DFT results

Compound; Space group; System; Method; Remark; Result; observed
RuPdSi4; R-3m; neutral Si-on-Pd antisite, 24-atom cell; DFT-PBEsol; -; "average nearest-neighbor outward relaxation at the defect site 0.050 Å; largest displacement of a host atom 0.066 Å"; -
tetragonal In₄P₂AsSb; No. 115; neutral V_In (next to 2 P and 2 Sb), biaxial ε∥ = -0.75% on (001), 32 atoms/cell; DFT-PBEsol; -; "average nearest-neighbor outward relaxation at the defect site -0.460 Å; largest displacement of a host atom 0.630 Å"; -
In₄TeS₃; -; sheet; DFT (LDA); doubtful; IP 5.66 eV; -
monoclinic WMoS₂Se₂; No. 8; sheet, 1L; DFT (LDA); -; IP 5.72 eV; -
D022 niobium trialuminide; -; (100) surface, film 7.6 angstroms in thickness; DFT-PBEsol; -; "average nearest-neighbour interatomic distance 2.687 Å; film thickness measured between the outermost atomic centers 5.771 Å; shortest interatomic distance d_min 2.655 Å"; -
orthorhombic silicon diphosphide; No. 55; -; PBE+D3(BJ); -; hole conductivity effective mass (directional harmonic mean) 0.380 mₑ; -
α-dilithium oxide; -; (111) surface, film 5.3 angstroms in thickness; PET-MAD-S 1.6+D3(BJ) (machine-learned potential); -; surface energy per unit area 0.99 J/m²; -
rock-salt magnesium selenide; No. 225; (110) surface, film 7.8 angstroms in thickness; LAK; -; theoretical direct band gap 1.952 eV; bulk MgSe (zincblende, F-43m): band gap 4.0 eV
trigonal Si₂CGe; No. 156; (11-20) surface, film 5.1 angstroms in thickness; DFT-r2SCAN; -; N(E) within ~0.2 eV of EF 0.397 states/eV per atom; -
hexagonal NbSiC₂; No. 186; (10-10) surface, film 13.8 angstroms in thickness; r2SCAN+rVV10; -; work function Φ 4.74 eV; -
rhombohedral Pb₂SSe; No. 166; (11-20) surface, film 4.3 angstroms in thickness; DFT-PBEsol; doubtful: it includes the strain energy of another functional's geometry; surface energy per unit area 0.34 J/m²; -
monoclinic lutetium orthoniobate (LuNbO₄); No. 13; (001) surface, film 7.8 angstroms in thickness; DFT-PBE; -; IP 7.32 eV; -
trigonal Si₃GeSn₂; No. 156; Bi_Sn (site 1 of 2), 12.5% Bi substitution; DFT-PBEsol; doubtful; N(E) within ~0.4 eV of EF 0.153 states/eV per atom; -
rhombohedral Zr₄CN₃; No. 166; -; DFT-PBEsol; -; N(E) within ~0.4 eV of EF 0.303 states/eV per atom; -
Th₂Cu; -; (101) film, ~9 Å thick, outermost Cu replaced by Ag; DFT-PBEsol; -; "average nearest-neighbour interatomic distance 2.943 Å; geometric thickness (center to center of the outermost atoms) 7.196 Å; distance from a substituted site to the nearest host atom in the film 2.995 Å"; -
orthorhombic Li₃AuS₂; No. 72; (010) surface, film 5.6 angstroms in thickness; DFT-PBEsol; -; CBM depth below vacuum 1.95 eV; -
tetragonal CsSeO₄; No. 141; -; DFT-PBEsol; -; "cell length a 5.714 Å; lattice parameter c 14.60 Å"; -
In2GaAlSb4; Pmm2; -; PET-OMat-S (machine-learned potential); -; "G_VRH 21.72 GPa; isotropic Young's modulus in the Voigt–Reuss–Hill (VRH) scheme 55.37 GPa; Poisson's ratio (Voigt–Reuss–Hill average) 0.275; Vickers hardness (empirical model) 3.280 GPa; longitudinal wave speed cL in a polycrystal 3.708 km/s; polycrystalline shear wave velocity 2.067 km/s"; -
monoclinic MgCd₄ZnSe₃S₃; No. 6; -; MACE-MPA-0 (machine-learned potential); -; volume per atom 26.5 Å³ per atom; -
monoclinic CoNi₃HfZrSi₄; No. 3; -; DFT-PBEsol; -; formation energy per atom -0.86 eV/atom; -
tetragonal TiZrC₂; No. 123; (110) surface, film 15.9 angstroms in thickness; DFT-PBE; -; surface energy per unit area 1.45 J/m²; -
monoclinic Au₂As₂P; No. 12; -; DFT-r2SCAN; -; "average nearest-neighbor distance around P (CN = 3) 2.314 Å; average nearest-neighbor distance around As (CN = 3) 2.404 Å"; -
niobium(III) nitride (NbN); -; (10-10) film, ~8 Å thick, outermost Nb replaced by Mo; DFT-PBE; -; total magnetic moment per atom 0.20 μB/atom; -
monoclinic InAl₂PAs₂; No. 8; neutral In_P, 30 atoms per supercell; DFT-PBE; -; "average nearest-neighbor outward relaxation at the defect site 0.203 Å; largest displacement of a host atom 0.278 Å"; -
monoclinic Mo₄SSeTe₆; No. 6; Fe_Mo (site 1 of 4), 1 out of 8; MACE-MPA-0 (machine-learned potential); doubtful: it includes the strain energy of another functional's geometry; substitution energy E_sub 1.36 eV; -
orthorhombic Mg₄ZnO₅; No. 71; (010) surface, film 6.3 angstroms in thickness; DFT-r2SCAN; -; CBM depth below vacuum 1.78 eV; -
cubic niobium(II) oxide (NbO); No. 221; -; DFT-PBEsol; -; volume per atom 12.3 Å³ per atom; volume 12.44 Å³/atom (diffraction)
ZnNi3TiSiO8; R3m; -; DFT-PBE; doubtful: it includes the strain energy of another functional's geometry; Ni₄TiSiO₈–Zn₄TiSiO₈ mixing energy (F-43m endmembers as reference) 0.030 meV atom⁻¹; -
orthorhombic ZrVSi₄; No. 22; -; DFT-r2SCAN; -; "cell length a 4.847 Å; cell length b 8.379 Å; lattice parameter c 8.639 Å; crystallographic density Dx 4.818 g/cm^3; average nearest-neighbour interatomic distance 2.553 Å; average nearest-neighbor distance around Zr (CN = 10) 2.719 Å"; -
monoclinic ZrTi₃S₂O₆; No. 12; -; PBE+U; -; theoretical Eg 0.38 eV; -
tetragonal CSi₉; No. 119; neutral V_C, 50 atoms per supercell; DFT-r2SCAN; -; N(E) within ~0.4 eV of EF 0.128 states/eV per atom; -
LiNbO3-type lithium metatantalate; -; (11-20) surface, film 7.7 angstroms in thickness; DFT-PBE; -; CBM depth below vacuum 3.80 eV; -